[r2SCAN] Au3Cd (space group I4/mmm, No. 139): density = 16.19 g/cm³, cohesive energy = 2.99 eV/atom, states at Fermi level = 0.24 per eV per atom
[r2SCAN] Na3WN3 (space group Aem2, No. 39): volume = 15.4 Å³/atom [experiment: Na3WN3 (Cc): volume 15.37 Å³/atom (293 K, diffraction)]
[r2SCAN+rVV10] CrVAs2O6 (space group P-31c): volume = 13.0 Å³/atom
[a study of an altermagnet's splitting in HSE06 (with r2SCAN+U's k-mesh correction)] LiFeF4 (space group I41md, No. 109): mean altermagnetic splitting in HSE06 = 0.064 eV
[r2SCAN+D4] Li3MoBr6 (space group R32): density = 4.21 g/cm³
[r2SCAN+D4] Si2H6Te (disilyl telluride) (space group P-1, No. 2), species: H2 SiH4, start: crystal (remark: the crystal is unstable): energy to give off SiH4 = 0.15 eV per molecule
[r2SCAN] Th3MgRh2Pb3 (space group P63mc), no spin: formation energy = -0.60 eV/atom
[r2SCAN] B2 nickel monoaluminide (space group Pm-3m, No. 221): volume = 11.7 Å³/atom [experiment: volume 11.96 Å³/atom (diffraction)]